First-principles data

Experimentally, BaO (Fm-3m) at ambient pressure has a band gap of 3.95 eV. HSE06 predicts that rock-salt BaO (Fm-3m) (at 2 GPa) has a calculated bandgap energy of 3.19 eV. r2SCAN predicts that beta-TaNO ((010)-plane biaxial strain: -0.8%) has a frequency of the lowest Γ-point optical mode (negative values denote imaginary frequencies) of 129.0 cm⁻¹, an ε<sub>∞</sub> (isotropic average) of 7.920 and a directionally averaged long-wavelength refractive index of 2.814. SCAN gives Cs<sub>2</sub>Y<sub>2</sub>S<sub>3</sub>Te (P3m1) ((0001)-plane biaxial strain: -3%) an average volume per atom of 29.9 A^3/atom. PET-OMAD-S (machine-learned potential) predicts that NaPt<sub>2</sub>Se<sub>3</sub> (R-3m) has a bulk modulus B of 34 GPa. r2SCAN gives VNbWC3 (I4mm) (+0.5% uniaxial strain along [100]) an average volume per atom of 10.3 A^3/atom. PBEsol predicts that LaInCN<sub>2</sub>O<sub>2</sub> (P3m1) (remark: doubtful: the cell is unstable against strain in DFT) has a C<sub>11</sub> of 113.1 GPa, a C<sub>12</sub> of 132.8 GPa, a C<sub>13</sub> of 89.72 GPa, a C<sub>33</sub> of 199.5 GPa and a C<sub>44</sub> of 14.18 GPa. PBEsol gives BaAg<sub>2</sub>SiS<sub>2</sub>Te<sub>2</sub> (C2) ((001)-plane biaxial strain: +2.4%) an average volume per atom of 26.9 A^3/atom. Experimentally, unstrained GeO2 (rutile, P42/mnm) has a band gap of 4.68 eV (10 K, optical absorption). WC gives alpha-PbO2-type GeO2 (Pbcn) (+0.75% biaxial strain in the (001) plane) a calculated bandgap energy of 1.91 eV. MACE-MPA-0 (machine-learned potential) gives Sc<sub>4</sub>PdPt<sub>3</sub>Zn<sub>2</sub> (Cm) an average volume per atom of 18.4 A^3/atom. PET-OMat-S (machine-learned potential) predicts that CsErS<sub>2</sub> (R-3m) ((0001)-plane biaxial strain: +1.2%) has a frequency of the lowest Γ-point optical mode (negative values denote imaginary frequencies) of 51.09 cm⁻¹. PBEsol gives Ba<sub>2</sub>SrSeO<sub>6</sub> (Fm-3m) a frequency of the lowest Γ-point optical mode (negative values denote imaginary frequencies) of 29.04 cm⁻¹. SevenNet-l3i5 (machine-learned potential) predicts that HfNb<sub>3</sub>CN<sub>3</sub> (P3m1) has a C<sub>44</sub> of 127.9 GPa, a polycrystalline Poisson's ratio ν (Hill average) of 0.309, a longitudinal wave speed c<sub>L</sub> in a polycrystal of 7.144 km/s, a transverse sound velocity v<sub>t</sub> of the polycrystalline aggregate of 3.753 km/s and a Debye temperature derived from elastic moduli of 555.2 K.